{"compound": "STa2", "space_group": "P4/nmm, tetragonal", "method": "r2SCAN+D3(BJ)", "a [Å]": 3.302, "unit-cell edge length c [Å]": 9.195, "mass density [g/cm^3]": 13.05, "mean nearest-neighbour distance [Å]": 2.578, "mean bond length at the Ta site for 4-fold coordination [Å]": 2.652}
{"compound": "Te4TiZr", "space_group": "C2/m, monoclinic", "method": "r2SCAN+D3(BJ)", "a [Å]": 14.85, "lattice constant b [Å]": 3.880, "unit-cell edge length c [Å]": 6.743, "mass density [g/cm^3]": 6.214, "mean nearest-neighbour distance [Å]": 2.808, "conventional unit-cell parameter β [°]": 116.7}
{"compound": "wurtzite GaP", "space_group": "P63mc, hexagonal", "expt.": "GaP (P63mc): a = 3.839, c = 6.34 Å (nanostructure, powder X-ray diffraction); GaP (cubic -43m, F-43m): density = 4130 kg/m³", "method": "DFT-HSE06", "a [Å]": 3.853, "unit-cell edge length c [Å]": 6.347, "mass density [g/cm^3]": 4.098, "mean nearest-neighbour distance [Å]": 2.364, "mean bond length at the P site for 4-fold coordination [Å]": 2.366}
{"compound": "FSSc", "space_group": "P4/nmm, tetragonal", "method": "DFT-HSE06", "a [Å]": 3.535, "unit-cell edge length c [Å]": 6.566, "mass density [g/cm^3]": 3.886, "mean nearest-neighbour distance [Å]": 2.423, "mean bond length at the S site for 13-fold coordination [Å]": 2.887}
{"compound": "B2 CoAl", "space_group": "Pm-3m", "expt.": "a = 2.86 Å (CsCl type), density = 6.07 g/cm³ (pycnometric)", "method": "DFT-PBEsol", "a [Å]": 2.823, "mass density [g/cm^3]": 6.344, "mean nearest-neighbour distance [Å]": 2.444, "mean bond length at the Co site for 8-fold coordination [Å]": 2.444}
{"compound": "body-centered cubic W", "expt.": "a = 3.16 Å (bcc, 298 K), density = 19.35 g/cm³ (cubic, 293 K)", "method": "DFT-r2SCAN", "a [Å]": 3.169, "mass density [g/cm^3]": 19.18, "mean nearest-neighbour distance [Å]": 2.744, "mean bond length at the W site for 8-fold coordination [Å]": 2.744}
{"compound": "A15 Nb3Te", "expt.": "a = 5.261 Å", "method": "DFT-r2SCAN", "a [Å]": 5.269, "mass density [g/cm^3]": 9.223, "mean nearest-neighbour distance [Å]": 2.712, "mean bond length at the Te site for 12-fold coordination [Å]": 2.946}
{"compound": "Ge2HfNbPt2", "space_group": "Pmn21, orthorhombic", "method": "DFT-r2SCAN", "a [Å]": 3.947, "lattice constant b [Å]": 6.541, "unit-cell edge length c [Å]": 7.595, "mass density [g/cm^3]": 13.66, "mean nearest-neighbour distance [Å]": 2.564, "mean bond length at the Ge site for 9-fold coordination [Å]": 2.672}
{"compound": "ScPtPdZn", "space_group": "I-4m2", "method": "DFT-r2SCAN", "a [Å]": 4.129, "unit-cell edge length c [Å]": 7.360, "mass density [g/cm^3]": 10.90, "mean nearest-neighbour distance [Å]": 2.766, "mean bond length at the Zn site for 12-fold coordination [Å]": 2.817}
{"compound": "NiSi4Ti2Zr", "space_group": "Pm, monoclinic", "method": "DFT-r2SCAN", "a [Å]": 4.905, "lattice constant b [Å]": 3.684, "unit-cell edge length c [Å]": 6.963, "mass density [g/cm^3]": 4.782, "mean nearest-neighbour distance [Å]": 2.415, "conventional unit-cell parameter β [°]": 98.91}
{"compound": "PbSeTeZn", "system": "sheet", "method": "HSE06+D3", "a [Å]": 4.264, "mean nearest-neighbour distance [Å]": 2.684, "thickness between the outermost atoms [Å]": 4.992}
{"compound": "CGe4Sn", "space_group": "Cm, monoclinic", "method": "DFT-r2SCAN", "a [Å]": 12.82, "lattice constant b [Å]": 3.824, "unit-cell edge length c [Å]": 5.494, "mass density [g/cm^3]": 5.725, "mean nearest-neighbour distance [Å]": 2.208, "conventional unit-cell parameter β [°]": 114.8}